PBEsol gives the CoMgF<sub>4</sub> (010) surface (Cmmm) (slab thickness = 6.6 Å) a γ<sub>surf</sub> of 0.56 J/m2.

PET-OMat-S (machine-learned potential) predicts that Ni<sub>2</sub>CoSi<sub>6</sub> (P-3m1) has an average volume per atom of 13.1 Å³ per atom.

rVV10 gives the C49-TiSi<sub>2</sub> (001) surface (slab thickness = 9.0 Å) a calculated energy gap of 0.00 eV. In experiments on bulk TiSi2 (C49, Cmcm), the band gap is 0 eV (metallic, no gap).

PBE gives the (101) surface of CuO (P42/mmc) (5.1 Å film) an average distance from each atom to its closest neighbor of 1.863 angstrom, a slab thickness between the outermost nuclei of 3.580 angstrom and a smallest interatomic separation of 1.836 angstrom.

r2SCAN+SOC predicts that the Hg<sub>2</sub>K (100) surface (Imma) (slab thickness = 10.2 Å) (remark: doubtful: it includes the strain energy of another functional's geometry) has a γ<sub>surf</sub> of 0.33 J/m2.

PBEsol predicts that a (001) thin film of ZrSiO<sub>4</sub> (ca. 8 Å thick) has an electron affinity (EA) of 3.32 eV.

PBE predicts that a neutral N vacancy (next to 4 Nb and 2 Ti) in Ti2NbN3 (I4/mmm) (30-atom cell) has a mean outward relaxation of the nearest neighbours around the defect of -0.064 angstrom and a maximum displacement of a host atom from its unrelaxed position of 0.093 angstrom.

r2SCAN+D3(BJ) gives the CuAl<sub>2</sub> (001) surface (Immm) (slab thickness = 8.3 Å) a density of states within about 0.2 eV of the Fermi energy of 0.259 states/eV per atom.

RPBE+D3 gives the wurtzite CdTe (10-10) surface (P6<sub>3</sub>mc) (slab thickness = 7.9 Å) a calculated energy gap of 1.52 eV. As measured, CdTe (P63mc) has a band gap of 1.47 eV (film, UV-Vis absorption).

r2SCAN predicts that Ge substituting for Ga (GeGa) in AlGaInBSb<sub>4</sub> (Cm) (1 out of 4) has a cell length a of 15.95 angstrom, a b of 4.248 angstrom, a cell length c of 7.420 angstrom, an average distance from the dopant site to its 4 nearest neighbors of 2.726 angstrom and a ΔV/V (per-atom volumes) of 0.503 %.

LDA gives the (11-20) surface of L11 PtCu (R-3m) (6.8 Å film) (remark: doubtful: the k-mesh, or the interpolation on it, may be too coarse) a density of states within about 0.2 eV of the Fermi energy of 0.670 states/eV per atom.

r2SCAN predicts that the Ta<sub>3</sub>Ge<sub>5</sub>Si (001) surface (C2) (slab thickness = 6.7 Å) has a density of states within about 0.2 eV of the Fermi energy of 0.621 states/eV per atom.

PBE gives the GaScMgO<sub>4</sub> (11-20) surface (R3m) (slab thickness = 8.3 Å) a γ<sub>surf</sub> of 1.14 J/m2.

PBE predicts that ZnTiO3 (Pna21) has a cell length a of 5.347 angstrom, a b of 5.088 angstrom, a cell length c of 7.673 angstrom, a density ρ of 5.131 g/cc, an average distance from each atom to its closest neighbor of 1.895 angstrom and a smallest interatomic separation of 1.829 angstrom. Experimentally, ZnTiO3 (R-3) has a density of 5.16 g/cm³.

LAK predicts that a neutral Zn-on-Ge antisite in chalcopyrite ZnGeP2 (I-42d) (32-atom cell, from the pure elements) (remark: doubtful: it includes the strain energy of another functional's geometry) has a defect formation energy of 1.23 eV.

r2SCAN predicts that a Fe substitutional (FeAl) in Al (I4/mmm) (1 out of 36) has a substitution energy of -0.14 eV.

MACE-MPA-0 (machine-learned potential) predicts that Sn3PbSe4 (Pm-3m) has an average volume per atom of 28.3 Å³ per atom.

PBE+D3(BJ) predicts that a 2D slab of TiPbBr<sub>6</sub> (R3) (4L) (remark: doubtful) has an electron affinity (EA) of 5.63 eV.

PBEsol gives Co<sub>3</sub>Ti<sub>3</sub>SiGe<sub>2</sub> (P-6) an average volume per atom of 13.0 Å³ per atom.

MACE-MPA-0 (machine-learned potential) predicts that neutral antisite Cu on the Ge sublattice (CuGe) in Cu<sub>3</sub>Ge (P-6m2) (supercell size: 36 atoms, chemical potential limit: Cu-rich) has a defect formation energy of -0.28 eV.

PBE predicts that Sn<sub>2</sub>Ag<sub>2</sub>CuCo<sub>3</sub> (Pmm2) (remark: doubtful: it includes the strain energy of another functional's geometry) has a formation energy referenced to the Pmm2 phases of Co<sub>3</sub>Cu<sub>3</sub>Sn<sub>2</sub> and Co<sub>3</sub>Ag<sub>3</sub>Sn<sub>2</sub> of 29.88 meV atom⁻¹.

PBEsol predicts that Al<sub>2</sub>Ga<sub>3</sub>PSb<sub>4</sub> (Imm2) has an average volume per atom of 27.0 Å³ per atom.

r2SCAN predicts that a 2D slab of Cd<sub>2</sub>Br<sub>3</sub>Cl has an electron affinity (EA) of 3.68 eV.

r2SCAN+D3(BJ) predicts that a 2D slab of tolbachite (CuCl<sub>2</sub>) (1-layer) has an electron affinity (EA) of 6.29 eV.